crystal & symmetry & case & functional & remark & result & experiment \\
\hline
WVSeSTe$_{2}$ & No. 156 & 1 + 1 superlattice & r2SCAN & - & density of states within about 0.4 eV of the Fermi level 0.186 states/eV per atom; spin polarisation near the Fermi level -30.11 %; largest spin moment on one atom 1.053 μB & - \\
In$_{2}$Al$_{2}$PNSb$_{2}$ & No. 156 & 1 + 1 superlattice & LDA & - & density of states within about 0.4 eV of the Fermi level 0.166 states/eV per atom & - \\
MoVS2Se2 & P3m1 & - & LDA (VWN) & - & density of states within about 0.4 eV of the Fermi level 0.417 states/eV per atom; spin polarisation near the Fermi level -3.40 %; largest spin moment on one atom 0.177 μB & - \\
CoNiGeSi & Pmm2 & - & rSCAN & - & density of states within about 0.4 eV of the Fermi level 0.510 states/eV per atom & - \\
molybdenum & - & - & LDA & - & density of states within about 0.4 eV of the Fermi level 0.641 states/eV per atom; Drude plasma energy (mean over directions) 8.892 eV; resistivity times mean free path, ρλ (mean over directions) 5.800 10⁻¹⁶ Ω m² & plasma energy = 7.2 eV (295 K, Drude fit); Mo (Im-3m): product of resistivity and mean free path = 7.7 10⁻¹⁶ Ω m² (film, 295 K, by Fuchs' model, Fuchs-Sondheimer fit of resistivity against thickness) \\
Cd4TeSSe2 & Cm & 1 + 1 superlattice & PBE & - & density of states within about 0.4 eV of the Fermi level 0.154 states/eV per atom & - \\
Pt$_{2}$NiPdGe$_{2}$Si$_{2}$ & No. 6 & 1 + 1 superlattice & PBEsol & - & density of states within about 0.4 eV of the Fermi level 0.293 states/eV per atom & - \\
Sc$_{2}$Ag$_{4}$MgAl & No. 123 & 1 + 1 superlattice & PBE & - & density of states within about 0.4 eV of the Fermi level 0.511 states/eV per atom & - \\
Pt2GeSi & Pmc21 & - & rSCAN & - & density of states within about 0.4 eV of the Fermi level 0.238 states/eV per atom & - \\
TaInSeS & Pmm2 & 1 + 1 superlattice & AM05 & - & density of states within about 0.4 eV of the Fermi level 0.369 states/eV per atom & - \\
Li$_{4}$GaBSb$_{2}$ & No. 166 & 2 + 2 superlattice & LDA & - & density of states within about 0.4 eV of the Fermi level 0.221 states/eV per atom & - \\
GaSbAl$_{2}$N$_{2}$As$_{2}$ & No. 156 & 1 + 1 superlattice & PBEsol & - & density of states within about 0.4 eV of the Fermi level 0.137 states/eV per atom & - \\
Co2Cu2AlGaAs2 & P21 & 2 + 2 superlattice & PBEsol & - & density of states within about 0.4 eV of the Fermi level 0.450 states/eV per atom & - \\
MoReS$_{2}$Te$_{2}$ & No. 8 & - & LDA & - & density of states within about 0.4 eV of the Fermi level 0.409 states/eV per atom & - \\
TaWS2Se2 & Pm & - & r2SCAN & - & density of states within about 0.4 eV of the Fermi level 0.382 states/eV per atom & - \\
Sc$_{2}$NbVSi$_{4}$ & No. 6 & 2 + 2 superlattice & PBE & - & density of states within about 0.4 eV of the Fermi level 0.459 states/eV per atom & - \\
Hf2CN & C2/m & - & r2SCAN & - & density of states within about 0.4 eV of the Fermi level 0.214 states/eV per atom & - \\
Sn2SiGe & P2/c & 2 + 2 superlattice & r2SCAN & - & density of states within about 0.4 eV of the Fermi level 0.165 states/eV per atom & - \\
MnCoPt$_{3}$Ni$_{3}$ & No. 47 & 2 + 2 superlattice & PBEsol & - & density of states within about 0.4 eV of the Fermi level 1.171 states/eV per atom; spin polarisation near the Fermi level -28.39 %; largest spin moment on one atom 3.384 μB & - \\
HfTiSiGe & Pmmm & 1 + 1 superlattice & r2SCAN+rVV10 & - & density of states within about 0.4 eV of the Fermi level 0.482 states/eV per atom & - \\
Pd$_{2}$PbGe & No. 31 & - & PBE & - & density of states within about 0.4 eV of the Fermi level 0.339 states/eV per atom & - \\
Cu$_{2}$MnSnSe$_{2}$S$_{2}$ & No. 113 & 2 + 2 superlattice & PBEsol & - & density of states within about 0.4 eV of the Fermi level 0.222 states/eV per atom; spin polarisation near the Fermi level 12.33 %; largest spin moment on one atom 4.044 μB & - \\
A15 triniobium tin & - & - & WC & doubtful & density of states within about 0.4 eV of the Fermi level 1.096 states/eV per atom & - \\
SnSiGe & No. 53 & 2 + 2 superlattice & PBE & - & density of states within about 0.4 eV of the Fermi level 0.125 states/eV per atom & - \\